DFT results

formula & space group & system & functional & remark & result & measured \\
\hline
rhombohedral Cl₃CsGe & - & - & vdW-DF3-opt2 & - & heat of formation -1.5 eV atom⁻¹ & - \\
RbCuZrSe3 & Cmcm & on the r2SCAN+rVV10 structure & r²SCAN0 & - & calculated E_gap 1.9 eV & band gap = 0.95 eV (diffuse reflectance) \\
Au₂V & #63 & - & r²SCAN+D4 & - & local spin moment on V 2.19 μ_B & - \\
fluorite CdF₂ & #225 & - & AM05 & - & vL 4.72 km/s; shear-wave speed 2.15 km/s; TD 297 K & longitudinal speed of sound = 4.838 km/s (fluorite, 295 K, Hill average of single-crystal constants, ultrasonic pulse), transverse speed of sound = 2.26 km/s (fluorite, 295 K, Hill average of single-crystal constants, ultrasonic pulse), Debye temperature = 328.5 K (fluorite, calorimetric) \\
GdAg2 & I4/mmm & - & BEEF-vdW & - & local spin moment on Gd 6.97 μ_B & - \\
klockmannite CuSe & P63/mmc & on the r2SCAN structure & RPA & - & heat of formation -0.2 eV atom⁻¹ & formation enthalpy = -40 kJ/mol (hexagonal) \\
AlI3 & P21/c & - & MS2 & - & length of lattice vector a 9.952 Å; unit-cell parameter b 6.433 Å; cell parameter along the c axis 12.319 Å; β 107.98 degrees & - \\
α-Cs3Sb2Cl9 & P321 & - & LAK & - & length of lattice vector a 7.586 Å; cell parameter along the c axis 9.344 Å & a = 7.633, c = 9.345 Å (diffraction) \\
CoZr₂ & #140 & - & BLYP & - & heat of formation -0.3 eV atom⁻¹ & formation enthalpy = -79.3 kJ/mol (by direct synthesis calorimetry) \\
awaruite (FeNi₃) & - & - & LAK & - & bulk modulus K 175 GPa & - \\
AsRb₃S₁₁Ta₂ & #9 & on the r2SCAN+rVV10 structure & B3LYP & - & calculated E_gap 3.2 eV & optical gap = 2.21 eV (powder, electronic absorption spectroscopy) \\
L12 YPt3 & Pm-3m & - & RPBE & - & heat of formation -1.0 eV atom⁻¹ & formation enthalpy = -347.6 kJ/mol (direct synthesis calorimetry) \\
CeCoIn₅ & #123 & - & PBE0 & - & heat of formation -0.4 eV atom⁻¹ & - \\
ThSi2-type BaGe₂ & #141 & - & r²SCANh & - & average volume per atom 28 A^3/atom & volume = 27.76 Å³/atom (diffraction) \\
Mn2Mo3O8 & P63mc & - & LAK & - & net magnetic moment μ 0.0 Bohr magnetons per atom & - \\
bromellite (BeO) & - & - & r²SCANh & without LO-TO splitting & highest phonon wavenumber at q = 0 (without LO–TO splitting) 906 cm^-1 & highest zone-centre phonon = 1097 cm⁻¹ (bromellite, Raman) \\